formula & space group & case & functional & remark & result & measured \\
\hline
hexagonal Na₃Sb & - & - & r2SCAN+rVV10 with independent particles and r2SCAN+rVV10's gap & - & electronic permittivity by independent particles 7.67; spread of the onset of absorption between polarisations 0.23 eV & - \\
InIr₂Mg & No. 225 & - & DFT-r2SCAN & - & volume 15.7 Å³ per atom & - \\
Sn₄Au₃Rh & No. 10 & - & r2SCAN+rVV10 & - & net moment 0.00 μB per atom & - \\
SnTa₃H₂ & No. 131 & element: H & PBEsol, harmonic & - & lowest optical phonon at Γ (negative if imaginary) by PBEsol 69 cm⁻¹; highest phonon at Γ without the LO shift by PBEsol 1624 cm⁻¹; lowest phonon among the waves that double the cell (negative if imaginary) by PBEsol 45 cm⁻¹; most imaginary phonon (negative, or 0 if there is none) by PBEsol 0 cm⁻¹; top of the phonon spectrum by PBEsol 1624 cm⁻¹; mean phonon frequency by PBEsol 525 cm⁻¹ & - \\
K₂S₃ & No. 36 & - & r2SCAN+rVV10 & - & static permittivity 6.6 & - \\
NaCs₂SbF₆ & No. 225 & - & r2SCAN+rVV10 & - & highest vibration at Γ, without the longitudinal shift 453 cm⁻¹; strongest Raman line between 120 and 400 cm⁻¹ 169 cm⁻¹; scattering efficiency of the strongest Raman line between 120 and 400 cm⁻¹ 28.7 10⁻⁹ per cm and steradian; scattering efficiency of all the Raman lines between 120 and 400 cm⁻¹, longitudinal ones aside 42.1 10⁻⁹ per cm and steradian; share of the strongest Raman line between 120 and 400 cm⁻¹ in the spectrum's area 30 % & - \\
AlSiSe₃ & No. 148 & - & r2SCAN+rVV10 & - & energy of formation -0.73 eV per atom & - \\
BiO & No. 166 & wavelength: 633, thickness: 10 & DFT-r2SCAN & - & chroma C* 13; share of sunlight that a flat surface absorbs 50 %; share of daylight that a film 10 nm thick passes 59 %; width of the hyperbolic range of photon energy 1.35 eV & - \\
TiNa₂O₃ & No. 15 & - & DFT-HSE06 & - & calculated band gap 5.31 eV & - \\
ordered SrMg₁.₅Zn₀.₅ & No. 194 & - & DFT-r2SCAN & - & share of sunlight that a flat surface absorbs 28 %; plasmonic quality −ε1/ε2 at 300 nm 1.01; reflectance at 300 nm 55 %; transmittance of daylight through a film 10 nm thick 35 % & - \\
IrAcB & No. 64 & - & r2SCAN, from the Fermi surface & - & mean plasma frequency 2.12 eV & - \\
Cd₂Ca₂P₂Te & No. 166 & - & r2SCAN+rVV10 & - & calculated band gap 1.38 eV & - \\
ReHf₂Si₂ & No. 127 & - & DFT-r2SCAN & - & energy of formation -0.79 eV per atom & - \\
tetragonal AuCsCl₃ perovskite & No. 139 & - & DFT-HSE06 & - & calculated least direct gap 1.03 eV & - \\
Rb2MnCl6 & Fm-3m & - & r2SCAN+U+rVV10 & - & density 3.13 g/cm³; energy above competing phases -36 meV/atom & - \\
HfZr & Pmma & - & DFT-PBEsol & - & phonon-limited resistivity at 300 K along the best direction 34.09 μΩ cm; ratio of the highest to the lowest resistivity by direction 1.20; phonon-limited resistivity at 77 K by Ziman's formula 7.31 μΩ cm; rise of the phonon-limited resistivity with temperature at 300 K 0.35 % per K; Drude lifetime of the electrons at 300 K 7.8 fs; plasma energy in PBEsol 4.06 eV & - \\
PbLiSb₂ & No. 129 & - & r2SCAN+rVV10 & - & energy of formation -0.17 eV per atom & - \\
B2 PdCu & Pm-3m & - & DFT-r2SCAN & - & volume 13.2 Å³ per atom & volume = 13.34 Å³/atom (diffraction) \\
Sr₄As₂O & No. 139 & NSP calculation & r2SCAN+rVV10 & - & calculated least direct gap 1.58 eV & - \\
LaSI & No. 59 & - & r2SCAN+D4 & - & energy of formation -2.17 eV per atom & - \\
Hf₂SeBr₅ & No. 38 & - & rev-vdW-DF2 & - & binding energy of chains 134 meV/Å & - \\
K₂RbTe₃ & No. 63 & - & r2SCAN+rVV10, from the optical spectrum & - & plasma energy of the free electrons 4.26 eV & - \\
ThTe₂BrCl & No. 2 & - & an independent-particle absorption spectrum (r2SCAN+D4, shifted to HSE06's gap) & by direct transitions alone, 1.07 eV above the indirect gap & photon energy at which absorption reaches 1 per μm 1.84 eV & - \\
Ca₂AsCl & No. 166 & - & DD-RSH-CAM with spin-orbit coupling & - & calculated excess of the least direct gap over the band gap by DD-RSH-CAM 0.00 eV & - \\
AgSiP & R3m & - & DFT-HSE06 & - & volume 20.9 Å³ per atom & - \\
KBiS2 & R-3m & - & r2SCAN+rVV10 & without LO-TO splitting & top optical phonon 258 cm⁻¹ & - \\
PbGe₃Se₄ & No. 6 & - & optB86b-vdW & - & energy of formation -0.30 eV per atom & - \\
BiThAs & No. 139 & - & r2SCAN+rVV10 & - & density 10.22 g/cm³; cohesive energy 5.02 eV/atom; states at Fermi level 0.189 per eV per atom & - \\
zircon-type TaBO₄ & - & temperature: 300 & DFT-r2SCAN & - & share of the heat-carrying phonons' scattering that is by four-phonon collisions at 300 K by the Boltzmann equation in r2SCAN 3 %; free path beyond which half of the heat is carried at 300 K by the Boltzmann equation in r2SCAN 186.9 nm & - \\
HfNiS₂ & No. 186 & temperature: 600, doping: 21 & DFT-r2SCAN & - & conductivity mass with 10²¹ electrons per cm³ at 600 K 1.22 mₑ; complexity factor with 10²¹ electrons per cm³ at 600 K 5.4; peak power factor with electrons at 600 K for 10 fs along the best axis 73.6 μW/(cm K²); conductivity mass with 10²¹ holes per cm³ at 600 K 0.81 mₑ; peak power factor with holes at 600 K for 10 fs along the best axis 14.3 μW/(cm K²); two-signed Seebeck coefficient at 600 K -1 μV/K & - \\
Fe₂N & No. 58 & - & DFT-r2SCAN & - & volume 10.0 Å³ per atom & Fe2N (P-31m): volume = 9.75 Å³/atom (diffraction) \\
ZrCa₂Si₃O₁₀ & No. 2 & - & DFT-r2SCAN & - & density 3.78 g/cm³; cohesive energy 6.54 eV/atom & - \\